{"formula": "tetragonal ZrCrB", "sg": "No. 129", "case": "(001) slab, film 13.4 angstroms in thickness", "xc": "LDA (VWN)", "calculated band gap [eV]": 0.0}
{"formula": "Ti2Pt", "sg": "I4/mmm", "case": "(100) surface, 7.8 Å film", "xc": "HSE06", "calculated band gap [eV]": 0.0}
{"formula": "rhombohedral Ta2W3Mo2", "sg": "No. 166", "case": "(10-11) slab, film 11.4 angstroms in thickness", "xc": "HSE06", "calculated band gap [eV]": 0.0}
{"formula": "hexagonal CaMg3Cu3", "sg": "No. 176", "case": "(0001) slab, film 10.6 angstroms in thickness", "xc": "r2SCAN+D3(BJ)-ATM", "calculated band gap [eV]": 0.0}
{"formula": "tetragonal Ir2PdGa3", "sg": "No. 123", "case": "(101) slab, film 8.4 angstroms in thickness", "xc": "HSE06", "calculated band gap [eV]": 0.0}
{"formula": "orthorhombic TeSe", "sg": "No. 19", "case": "(001) slab, film 16.8 angstroms in thickness", "xc": "AM05", "calculated band gap [eV]": 0.5, "lab value": "bulk Se0.5Te0.5 (alloy, P3121): optical gap 0.75 eV (approximate, nominal composition, optical absorption)"}
{"formula": "tetragonal BaCoRhGe2", "sg": "No. 119", "case": "(100) slab, film 6.1 angstroms in thickness", "xc": "optPBE-vdW", "calculated band gap [eV]": 0.0}
{"formula": "tetragonal BaAg2Bi2", "sg": "No. 129", "case": "(100) slab, film 4.9 angstroms in thickness", "xc": "HSE06", "calculated band gap [eV]": 0.0}
{"formula": "Ag (metallic silver)", "xc": "TM", "calculated band gap [eV]": 0.0, "lab value": "band gap 0 eV (a metal, no gap)"}
{"formula": "tetragonal MoPd8", "sg": "No. 139", "xc": "HSE06", "calculated band gap [eV]": 0.0}
{"formula": "Sn2GeSi", "sg": "Pm", "xc": "PBEsol", "calculated band gap [eV]": 0.0}
{"formula": "TaW6", "case": "(10-10) film, about 10 Å thick ({541} on the underlying cubic axes)", "xc": "r2SCAN", "calculated band gap [eV]": 0.0}
{"formula": "rhombohedral Hf3NbO", "sg": "No. 166", "xc": "LAK", "calculated band gap [eV]": 0.0}
{"formula": "La5CS4", "case": "slab cut parallel to the (110) plane, t_film ≈ 13 Å, surface ∥ parent {210}_cubic", "xc": "HSE06", "calculated band gap [eV]": 0.0}
{"formula": "cubic HfPdAgAl", "sg": "No. 216", "case": "(110) slab, film 11.4 angstroms in thickness", "xc": "PBEsol", "calculated band gap [eV]": 0.0}
{"formula": "tetragonal CePd2Si2", "sg": "No. 139", "xc": "HSE06", "calculated band gap [eV]": 0.0, "lab value": "band gap 0 eV (a metal, no gap)"}
{"formula": "monoclinic Pb2CdSeTe2", "sg": "No. 12", "xc": "HISS", "calculated band gap [eV]": 0.8}
{"formula": "rhombohedral NbW3Pt2Al6", "sg": "No. 160", "xc": "vdW-DF3-opt2", "calculated band gap [eV]": 0.0}
{"formula": "tetragonal MgGa2", "sg": "No. 139", "case": "(110) slab, film 6.4 angstroms in thickness", "xc": "HSE06", "calculated band gap [eV]": 0.0}
{"formula": "tetragonal BeNa2SiSe4", "sg": "No. 82", "xc": "MVS", "calculated band gap [eV]": 3.7}
{"formula": "tetragonal CrIr", "sg": "No. 123", "xc": "HISS", "calculated band gap [eV]": 0.0}
{"formula": "tetragonal TiRuRhZn", "sg": "No. 99", "case": "(110) slab, film 4.3 angstroms in thickness", "xc": "r2SCAN", "calculated band gap [eV]": 0.0}
{"formula": "hexagonal Mg3Y3Zn2Al", "sg": "No. 189", "case": "(10-10) slab, film 6.6 angstroms in thickness", "xc": "PBEsol", "calculated band gap [eV]": 0.0}
{"formula": "tetragonal Ag8Al", "sg": "No. 139", "xc": "HISS", "calculated band gap [eV]": 0.0}
{"formula": "CsTaSBr4", "sg": "C2", "case": "(100) surface, 5.6 Å film", "xc": "PBEsol", "calculated band gap [eV]": 2.1}
{"formula": "trigonal In2Sn7", "sg": "No. 162", "case": "(10-11) slab, film 8.5 angstroms in thickness", "xc": "PBEsol", "calculated band gap [eV]": 0.0}
{"formula": "Fe3Al2B2", "sg": "Cmmm", "case": "(110) surface, 11.4 Å film", "xc": "PBEsol", "calculated band gap [eV]": 0.0}
{"formula": "rhombohedral ordered Cd0.5Hg0.5S0.25Te0.75", "sg": "No. 160", "case": "(11-20) slab, film 9.0 angstroms in thickness", "xc": "HSE06", "calculated band gap [eV]": 1.7}
{"formula": "monoclinic Ba4SbI5", "sg": "No. 12", "case": "(010) slab, film 10.1 angstroms in thickness", "xc": "PBEsol", "calculated band gap [eV]": 1.2}
{"formula": "trigonal In2AlN3", "sg": "No. 164", "xc": "r2SCAN+D4", "calculated band gap [eV]": 1.7}
{"formula": "tetragonal RbLi2F3", "sg": "No. 139", "case": "(100) slab, film 5.8 angstroms in thickness", "xc": "HSE06", "calculated band gap [eV]": 7.4}
{"formula": "CaPtZn3", "sg": "Cmcm", "xc": "HSE06", "calculated band gap [eV]": 0.0}